At the G0W0@r2SCAN level, SmScO3 (space group Pnma) (on the r2SCAN structure) (remark: 4f levels left out) shows a computed Eg^dir of 7.01 eV. In the lab, SmScO3 (Pnma) shows a band gap of 5.55 eV (film, ellipsometry). At the r2SCAN0 level, rock-salt VO (space group Fm-3m) shows a computed Eg^dir of 5.10 eV. According to TASK, Li2In2SiS6 (space group Cc) (on the r2SCAN structure) has a computed Eg^dir of 3.58 eV. Experimentally, it has a band gap of 3.61 eV. At the DFT-PBEsol level, xenotime YPO4 shows a computed Eg^dir of 6.07 eV. Experiment gives YPO4 (I41/amd) an optical gap of 8.55 eV (powder, 7 K, exciton peak in VUV luminescence excitation spectrum).